DFT results

We ran WC on the (10-10) surface of HfTa2C3 (P-3m1) (5.5 Å film) and found that its electronic density of states near the Fermi level (within about 0.2 eV) is 0.544 states/eV per atom.

When a 2D slab of monoclinic ordered Sn$_{0.5}$Ge$_{0.5}$Se (P2$_{1}$/m) (3 layers) is calculated with HSE06@PBE (remark: doubtful: the step to a band edge, which was taken from another method's bands, may not hold here), the VBM depth below vacuum is 4.55 eV.

We ran r2SCAN on orthorhombic ordered In$_{0.75}$Ga$_{0.25}$As$_{0.5}$Sb$_{0.5}$ (Fmm2) and found that its ΔH$_{f}$ is -0.29 eV atom⁻¹.

We ran PBEsol on bismuth on the antimony site (Bi$_{Sb}$) in hexagonal PtBaSb (P$\bar{6}$m2) (1 in 8) and found that its substitutional energy is 0.61 eV.

We ran PBEsol on manganese on the cadmium site (Mn$_{Cd}$) in cubic CdSe (F$\bar{4}$3m) (25% Mn) and found that its total spin moment per cell is 5 Bohr magnetons and its max. atomic spin moment m$_{s}$ is 4.205 Bohr magnetons.

We ran SCAN on orthorhombic PdPtGeSi (100) (Pmn2$_{1}$) (5.4 Å film) (remark: doubtful: it includes the strain energy of another functional's geometry) and found that its surface energy is 1.46 J m-2.

We ran PBEsol on the (111) surface of CuAl3 (Pm-3m) (6.7 Å film) and found that its workfunction is 4.18 eV.

When cubic TiTa (110) (Pm$\bar{3}$m) (4.6 Å film) is calculated with PBE, the calculated band-gap energy is 0.00 eV.

We ran PBE on 6H-ZnS (10$\bar{1}$0) (P6$_{3}$mc) (4.4 Å film) and found that its calculated E$_{g}$ (direct) is 0.744 eV. As measured, bulk ZnS (6H, P63mc) has a band gap of 3.84 eV.

When trigonal TaZr$_{2}$Si$_{9}$C$_{12}$ (P31m) is calculated with SevenNet-l3i5 (machine-learned potential), the mean atomic volume is 11.8 A^3/atom.

When monoclinic Ag$_{2}$CO$_{3}$ is calculated with r2SCAN, the mean atomic volume is 12.5 A^3/atom. Measurements on Ag2CO3 (P21/m) find a volume of 12.57 Å³/atom (diffraction).

We ran PBE on MgIn3 (I4/mmm) and found that its lattice parameter a is 4.578 Å and its c-axis lattice parameter is 9.700 Å.

We ran MACE-MPA-0 (machine-learned potential) on a neutral O vacancy (next to 2 Si) in TiSiO4 (P-6m2) (36-atom cell, from the pure elements) and found that its energy of formation is 5.49 eV.

We ran PBEsol on hexagonal TaSiC$_{2}$ (10$\bar{1}$0) (P6$_{3}$mc) (13.9 Å film) and found that its workfunction is 3.81 eV.

We ran r2SCAN on manganese on the vanadium site (Mn$_{V}$) in rhombohedral VCrO$_{3}$ (R3c) (1 in 8) and found that its electronic density of states near the Fermi level (within about 0.4 eV) is 0.240 states/eV per atom, its spin polarization near the Fermi level is -100 %, its total spin moment per cell is 6 Bohr magnetons and its max. atomic spin moment m$_{s}$ is 3.697 Bohr magnetons.

When a neutral Sr vacancy (site 2 of 2) in Sr3P4 (P1) (28-atom cell, P-rich) is calculated with r2SCAN, the energy of formation is 1.93 eV.